Compound	Symmetry	Case	Theory	Remark	Result	observed
SnSSe	-	nanosheet	DFT (PBE)	-	theoretical band gap 0.96 eV	-
wurtzite BP	-	+1% isotropic strain within the (0001) plane	RPBE	doubtful	electron effective mass m* 0.32 m_e	unstrained BP (zincblende, F-43m): electron mass 0.67 m_e (300 K)
Al2AsBi	P3m1	-	PET-OMat-S (machine-learned potential)	-	bulk modulus 48 GPa	-
InNbErC	P6₃mc	-	SevenNet-0 (machine-learned potential)	-	mean atomic volume 18.3 Å³/atom	-
SnSiO4	Cmmm	+3% biaxial strain in the (010) plane	DFT (PBE)	-	ΔE vs. the undeformed cell 34.78 meV per atom; average in-plane stress (tensile positive) 17.33 GPa	-
Zr₂HfSiO₈	Amm2	-	MACE-MPA-0 (machine-learned potential)	without LO-TO splitting	top zone-centre optical mode 824 1/cm	-
Si₂GeO₆	C222	+0.8% uniaxial strain parallel to [100]	HSE06@PBE	-	theoretical Eg^dir 6.633 eV	-
anti-ReO3 Cu₃N	-	-	PBEsol+U	-	mean atomic volume 13.7 Å³/atom	volume 13.87 Å³/atom (diffraction)